DFT results

Task: estimate the GGA-PBEsol result for VAg4 (C2/m).
Answer: formation energy from the elements 0.24 eV/atom

Task: estimate the r2SCAN-L result for tetragonal NiPt6Fe (#123).
Answer: computed VBM–CBM gap 0.00 eV

Measurements on CF4 (C2/c) find a = 8.435, b = 4.32, c = 8.48 Å (diffraction, on the paper's own axes).
Q: What does HSE06+D3 give for CF4 phase II (at 4 GPa)?
A: The cell length a is 7.953 angstrom, the cell length b is 3.931 angstrom, the unit cell dimension c is 7.643 angstrom, the crystallographic density Dx is 2.787 g cm⁻³, the average nearest-neighbour interatomic distance is 1.322 angstrom and the shortest bond length from F to its first coordination sphere is 1.322 angstrom.

Task: estimate the GGA-PBEsol result for hexagonal Co3Hf3GeSi2 (#174).
Answer: formation energy from the elements -0.82 eV/atom